With HSE06+D3(BJ), we obtain for a sheet of Al6Te2SSe3 a calculated VBM–CBM gap of 2.7 eV.

With DFT-PBEsol, we obtain for a (100) slab of In4AlSb5 in Imm2 (thickness t = 4.6 Å) a calculated VBM–CBM gap of 1.1 eV.

Calculations on In4NAs3 in R3m with DFT-r2SCAN yield a calculated VBM–CBM gap of 0.0 eV.

Calculations on a (010) slab of GaAlSb2 in Pmc21 (thickness t = 22.5 Å) with HSE06@PBE yield a calculated VBM–CBM gap of 1.1 eV.

Calculations on scotlandite (PbSO3) with HSE06@PBE yield a calculated VBM–CBM gap of 4.4 eV.

With DFT-PBE, we obtain for a (110) slab of chalcopyrite AgInTe2 (thickness t = 6.8 Å) a calculated VBM–CBM gap of 1.2 eV. In experiments on bulk AgInTe2 (I-42d), the band gap is 1.04 eV.

Calculations on a (110) slab of zincblende GaAs (thickness t = 8.0 Å) with PBE+D3(BJ) yield a calculated VBM–CBM gap of 1.0 eV. Experimentally, bulk GaAs (cubic, F-43m) has a band gap of 1.4 eV (298 K).

With HSE06@PBE, we obtain for the (010) surface of HfZrO4 in Cmmm (13.8 Å film) a calculated VBM–CBM gap of 5.5 eV.

Calculations on the (010) surface of BaSe2 in C2/c (12.0 Å film) with PW91 yield a calculated VBM–CBM gap of 0.7 eV.

With DFT-HSE06, we obtain for In3PAsSb in Imm2 a calculated VBM–CBM gap of 0.7 eV.

Calculations on a (100) slab of PtNiGeSi in P21 (thickness t = 14.6 Å) with DFT-PBEsol yield a calculated VBM–CBM gap of 0.0 eV.

Calculations on a (010) slab of Sb2SeTe2 in Cm (thickness t = 8.4 Å) with HSEsol yield a calculated VBM–CBM gap of 1.4 eV. When bulk Sb2SeTe2 (alloy, R-3m) is measured, the band gap is 0.24 eV (300 K, infrared transmission).